DD-r2SCANH run on triclinic C8H12O4 (P-1), at 2 GPa finished: computed electronic band gap = 7.11 eV
HSE run on monoclinic K6Na6BiAs3 (Cm), cell parameters taken from K6Na6BiSb3 finished: computed electronic band gap = 0.31 eV
GGA-PBEsol run on wurtzite ZnO (P63mc), +2.4% biaxial strain in the (10-10) plane, other dimensions held finished: computed electronic band gap = 0.61 eV; vs experiment: unstrained ZnO (P63mc): band gap = 3.2 eV (bulk)
PBEsol+DMFT run on trigonal VSn3S7Se (P3m1), -2% equibiaxial strain in (0001) finished: computed electronic band gap = 0.00 eV
HSE run on rhombohedral Nb5CN4 (R-3m), at 20 GPa finished: computed electronic band gap = 0.00 eV
r²SCAN run on Ba2La2Cu2Se3S3 (Pm), +3% biaxial strain in the (001) plane finished: computed electronic band gap = 1.21 eV
HSE run on hexagonal Mo3GaC2 (P63/mmc) finished: computed electronic band gap = 0.00 eV
B1WC run on tetragonal carbon diselenide (P42/mnm), at 0.5 GPa finished: computed electronic band gap = 3.13 eV
MVS run on KTlAu2I4 (I222), -3.6% biaxial strain in the (010) plane, other dimensions held finished: computed electronic band gap = 2.99 eV
HSE06+D3 run on face-centered cubic argon, at 3 GPa finished: computed electronic band gap = 10.74 eV; vs experiment: Ar (fcc, Fm-3m) at ambient pressure: band gap = 14.2 eV
HSE run on trigonal BaVSbO6 (P312), cell parameters taken from BaTaSbO6 finished: computed electronic band gap = 2.80 eV
WC run on tetragonal NiPd2Fe (P4/mmm), +2% equibiaxial strain in (001) finished: computed electronic band gap = 0.00 eV
GGA-PBEsol run on RbGeCl3 (R-3) finished: computed electronic band gap = 3.87 eV; vs experiment: RbGeCl3 (P21/m): optical gap = 3.9 eV (powder, UV-visible absorption edge)
LDA run on monoclinic SnPt3Te8 (P2/m) finished: computed electronic band gap = 0.00 eV
M06-SX run on monoclinic CuHgScTe3 (Cm) finished: computed electronic band gap = 1.82 eV
BLYP run on orthorhombic YInMn2O7 (Imma) finished: computed electronic band gap = 0.96 eV